r²SCAN+D3(BJ) run on monoclinic NbWS4 (P2/m, No. 10) finished: electronic density of states near the Fermi level (within about 0.4 eV) = 0.453 states/eV per atom, largest normal-mode wavenumber at the simulation cell's Brillouin-zone center = 412.4 1/cm
HSE06 run on hexagonal SrPt3Sn2 (P6/mmm, No. 191) finished: electronic density of states near the Fermi level (within about 0.2 eV) = 0.479 states/eV per atom
HSE12 run on TiO (P-62m), +1.5% biaxial strain in the (0001) plane finished: atomic volume = 10.2 Å³ per atom; vs measured: unstrained TiO (Fm-3m): volume = 9.11 Å³/atom (diffraction)
HSE06+D3(BJ) run on trigonal Hf3S2Se2Te2 (P3m1, No. 156) finished: electronic density of states near the Fermi level (within about 0.2 eV) = 0.122 states/eV per atom, arithmetic mean of the Voigt and Reuss shear moduli = 29.23 GPa, E_VRH = 70.43 GPa, C11 = 114.8 GPa, C12 = 19.15 GPa, C13 = 13.38 GPa